DFT results

With GGA-PBEsol, we obtain for monoclinic MgO2Zn (space group Cm) (-1.5% isotropic strain within the (001) plane) a static dielectric constant of 7.4.
With GGA-PBEsol, we obtain for wurtzite zinc(II) sulfide (space group P6_3mc) (initial structure: wurtzite) a lowest optical phonon at the zone centre (negative if imaginary) of 69.10 cm⁻¹, a mean electronic relative permittivity of 6.021, a long-wavelength refractive index (mean over directions) of 2.454 and a birefringence (extraordinary less ordinary index) of 0.026. Experiment gives ZnS (phase not stated) a refractive index of 2.3 (visible spectrum). Experiment gives ZnS (wurtzite, P63mc) a size of the birefringence of 0.004 (single crystal, at 1400 nm). Experiment gives ZnS (zinc blende, F-43m) an electronic permittivity of 5.1.
With DFT-LDA, we obtain for cubic AlGeNa (space group F-43m) a volume of 20.3 Å³ per atom. Measurements on AlGeNa (P4/nmm) find a volume of 21.46 Å³/atom (diffraction).
Calculations on FeNiB2 (space group Amm2) (-1% uniaxial strain along [010]) with r²SCAN yield a net magnetic moment of 0.35 μB per atom.